First-principles data

near-interface Ga vacancy, HfO2 on (0001) GaN, 4.2 Å into the GaN from interface 2, the N face, (000-1), of GaN against HfO2, at a site bonded to 4 N, Fermi level at the VBM of GaN, against α-Ga by HISS (remark: one site in one model; the defect moves or rebonds away from this site; a hybrid's energy for a metal is a doubtful reference; not checked against measurements) => formation energy of the +2 charge state 5.05 eV, formation energy of the +1 charge state 7.20 eV
wurtzite AlN:Mg,Hf (25 cation% Mg, 25 cation% Hf, substituted as whole cation columns along c), stress-free, Al24Mg12Hf12N48 cell by r²SCAN+rVV10 => effective coordination number of N 3.8, average bond length of N 1.972 Å
reaction HI* → H* + I* on Ru(0001) precovered with 1.3 PhEt per nm², 1.59 nm² cell, PhEt: ethylbenzene by optB88-vdW//rev-vdW-DF2 (remark: not checked against measurements) => ΔE_r (each adsorbed species calculated separately) -2.17 eV
CuAu-I ordered InGaAs2 (#115), complex formed by the As vacancy and Ga-site Be, In and Ga in alternate (001) planes (the real alloy is mostly random), charge 0, Cs symmetry, local vibrational mode: the highest of 3, mainly a stretch of As-Be by HSE06 at r²SCAN's lattice => harmonic wavenumber for a supercell of 64 lattice sites with single-k-point sampling 541 cm^-1
fivefold site on the (01-12) surface of CrF3, reaction Cr* + 3 F* + 3 CH4(g) → Cr vacancy + Cr(CH3)3(g) + 3 HF(g) at a top Cr atom (originally bonded to 5 F), 1.27 nm² cell by r²SCAN+rVV10 (remark: this method missed its lab check on which materials etch; includes a rearrangement of the surface) => overall ΔE per removed atom 11.25 eV
Cl-terminated Si(100)-(2×1) (one Cl per dimer atom), one impact of a neutral 75 eV Ar atom, incident along the normal, aimed at a point 0.1 Å from the middle of the widest gap between the top atoms, on a line that passes 1.90 Å from Si 1.2 Å below the top and 0.15 Å from Si 2.5 Å below the top, slab at 0 K, depths below the host's highest atom, negative above it by r²SCAN molecular dynamics (remark: one trajectory, not a mean) => increase in potential energy at t = 21.3 fs 1.27 eV, increase in potential energy at t = 24.7 fs 3.37 eV, increase in potential energy at t = 33.9 fs 34.83 eV, increase in potential energy at t = 44.3 fs 9.74 eV, increase in potential energy at t = 187.4 fs 16.68 eV, increase in potential energy at t = 355.4 fs 15.00 eV
amorphous InGaO_x (In/Ga = 1/5), Ga atom (bonded to 4 O; 2.92 Å from the defect) at an O vacancy holding one H (charge -1; as H on metal; the missing O was bonded to 3 Ga; nearest metals Ga at 1.8 Å, Ga at 1.8 Å, Ga at 2.0 Å, Ga at 3.3 Å and Ga at 3.6 Å) by LAK on r²SCAN geometries (remark: such values missed their lab check; a learned potential made the glass; metals trap two of the electrons, and in HSE06 such forms are almost never as stable as charge +1) => C_Q(⁷¹Ga) -25.8 MHz
amorphous InGaO_x (In/Ga = 1/2), In atom (bonded to 6 O; 3.75 Å from the defect) at an O vacancy (charge +2; the missing O was bonded to 2 In and 1 Ga; nearest metals Ga at 2.2 Å, In at 2.5 Å, Ga at 2.5 Å, In at 2.9 Å and In at 3.5 Å) by HSE06 on r²SCAN geometries (remark: such values missed their lab check, which had only other elements; a learned potential made the glass) => quadrupole coupling constant C_Q of ¹¹⁵In 199 MHz
surface reaction cyclo[CCCHCHCH](a) → CCHCHCHC(a) on the Pt(111) facet by rev-vdW-DF2 => breaking C–C bond length in the transition state 1.90 Å, modulus of the imaginary harmonic frequency of the transition structure on a rigid slab 403 cm^-1, Q_ads^TS (Bader, net) -0.23 e, zero-point energy contribution to the forward activation barrier -0.07 eV
bare monoclinic-phase ZrO2 (-111) substrate, surface Zr atom (bonded to 6 O, and to N of the adsorbate; 0.9 Å below the adsorbate-free surface's top heavy atom; one of 2 alike) beside intact adsorbed Ti(NMe2)4, coverage 0.75 per nm² by HSE06 ΔSCF on r²SCAN+rVV10 geometries (remark: its lab check passed, but had no case like this; less sure for a transition metal in a compound) => Zr 3d5/2 chemical shift referenced to the substrate's own Zr 3d5/2 line -0.32 eV
single titanium adatom at the B-type step edge, with its triangular microfacet, on rhodium (111) by transition-state theory on RPBE with PBEsol's prefactor (remark: the same calculation in r2SCAN+rVV10 missed its lab check on barriers) => hopping rate per path along the step edge, at its foot, at 25 °C 1.1e+10 s⁻¹, hopping rate per path along the step edge, at its foot, at 100 °C 2.8e+10 s⁻¹
hexagonal CdS, K in an interstitial position by DD-RSH-CAM + a hydrogenic model with r²SCAN's band mass (remark: a lower state may be missing; this method missed its lab check) => (+1/0) charge transition level above the VBM 2.78 eV, (+1/0) charge transition level below the CBM 0.03 eV
reaction TiCl4* → TiCl3* + Cl* on Al-terminated γ-TiAl(110) precovered with 17.5 Al per nm², 1.37 nm² cell by optB88-vdW//rev-vdW-DF2 (remark: the same calculation in rev-vdW-DF2 missed its lab check on clean surfaces' barriers; DFT didn't follow the whole path) => E_TS − E_IS, with the adsorbed reactant as initial state 0.23 eV, energy of the activated complex relative to the reactant in the gas phase -0.76 eV, change in transition-state energy from the clean surface, with both energies relative to the gas 1.16 eV
pristine (110) face of RuO2, ordered monolayer of the amine C4H11N (R-NH2 → RNH2*, R = butyl), 2.55 molecules per nm², 1 per cell by rev-vdW-DF2 (remark: this kind of calculation missed its lab check; r2SCAN+rVV10's magnetism here may be an artefact; without spin, though the layer may be magnetic) => monolayer thickness d between the uppermost atoms of the uncoated substrate and of the molecules, neglecting H 2.9 Å
NiSi (#62), O in an interstitial position, another low site, O next to 3 Si, host Ni displaced off the lattice sites, 1.17 Å from the nearest ideal Ni site by r²SCAN+rVV10 on rescaled r²SCAN geometries (remark: not checked against measurements) => relative energy E_rel with respect to the site most favoured by r2SCAN (O with 1 Si and 3 Ni neighbours, no zero-point correction) 0.01 eV
reaction of Ti(CH3)Cl3 with H2O2 to form Ti(CH3)(OOH)Cl2 and HCl in the gas phase by ωB97X-D3(BJ) => ΔS_rxn at 298 K and 1 bar -11.7 J/(mol K), ZPE correction to ΔH_rxn -8.6 kJ/mol
amorphous In-Ga-Zn-O (In:Ga:Zn = 2:1:2), Zn atom (bonded to 3 O and 1 H; to 4 O without the defect; 1.75 Å from the defect) at an O vacancy holding one H (charge +1; as H on metal; the missing O was bonded to 1 In and 3 Zn; nearest metals Zn at 1.9 Å, Zn at 2.3 Å, Zn at 2.5 Å, In at 2.8 Å and Zn at 3.8 Å) by r²SCAN (remark: such values missed their lab check; a learned potential made the glass; the sign means little, as η is near 1) => ⁶⁷Zn NQCC (C_Q) 16.2 MHz, asymmetry parameter η of the electric field gradient tensor 0.99
Si0.5Ge0.5(100) with each Si–Ge dimer capped by OH at Si and H at Ge, alternating sides along the row, etch step (*GeH)(*Si)2Si(OH) + HCl(g) → (*GeH)(*Si)2SiCl + H2O(g) (HCl replacing OH), at the Si that starts bonded to O at 1.66, Si at 2.35, Si at 2.36 and Ge at 2.47 Å, whose 1.66 Å bond breaks, 1.22 nm² cell by HSE06-D3(BJ)//r²SCAN+rVV10 with a CCSD(T) cluster correction (remark: not checked against measurements; one random arrangement of the alloy) => E_ads of the reactant (negative if bound) -0.40 eV, ΣE(isolated products) − ΣE(isolated reactants) -0.25 eV, reaction energy before product desorption (relative to isolated reactants) -0.60 eV, E_des of the gaseous product 0.36 eV
β-ZrF4(100) carrying one extra ZrF4 formula unit, reaction Zr(NMe2)2* + F* + HNMe2(g) → Zr(NMe2)3* + HF(g) at the added Zr atom (originally bonded to 6 F), 1.54 nm² cell by HSE06-D3(BJ)//r²SCAN+rVV10 (remark: not checked against measurements; a state may be metastable) => energy of reaction for ligand uptake 0.34 eV
gaseous CuH(dmap), name: (1-dimethylamino-2-propoxo)hydridocopper by G0W0@ωB97X-D3(BJ)//ωB97X-D3(BJ) (remark: not checked against measurements) => BE of occupied level 19 (levels counted from the highest, degeneracies grouped) 13.3 eV, BE of occupied level 20 (levels counted from the highest, degeneracies grouped) 13.5 eV, BE of occupied level 21 (levels counted from the highest, degeneracies grouped) 13.6 eV, BE of occupied level 22 (levels counted from the highest, degeneracies grouped) 14.0 eV, BE of occupied level 23 (levels counted from the highest, degeneracies grouped) 14.4 eV, BE of occupied level 24 (levels counted from the highest, degeneracies grouped) 14.4 eV
NbSi2 (#180), C40 structure by RPBE => a 4.832 Å, length of lattice vector c 6.639 Å [experiment: a = 4.79, c = 6.59 Å]
Ru(C6H6)(chd) adsorbed on Al/Ru-terminated RuAl(110), chd: 1,3-cyclohexadiene by r²SCAN+rVV10//rev-vdW-DF2 (remark: the same calculation in rev-vdW-DF2 missed its lab check on binding energies; the slab's lower magnetic state isn't used) => ΔG_ads (harmonic approximation, 200 °C, 10 Pa) 0.05 eV, ΔG_ads (harmonic approximation, 300 °C, 10 Pa) 0.32 eV, ΔG_ads (harmonic approximation, 400 °C, 10 Pa) 0.59 eV
gaseous As(NMe2)3, name: tris(dimethylamino)arsine by binary-encounter-Bethe (BEB) theory on G0W0 levels//ωB97X-D3(BJ) (remark: not checked against measurements) => electron-impact TICS at 8 eV 0.0215 Å², electron-impact TICS at 10 eV 0.930 Å², electron-impact TICS at 12 eV 2.22 Å², electron-impact TICS at 15 eV 5.11 Å², electron-impact TICS at 20 eV 11.8 Å², electron-impact TICS at 30 eV 21.4 Å²
single Co adatom on the Cu_0.75Au_0.25 top layer of Cu(111) by GGA-PBEsol (remark: not checked against measurements; the added element's arrangement is assumed) => hopping diffusion barrier E_hop along the lowest-barrier direction 0.318 eV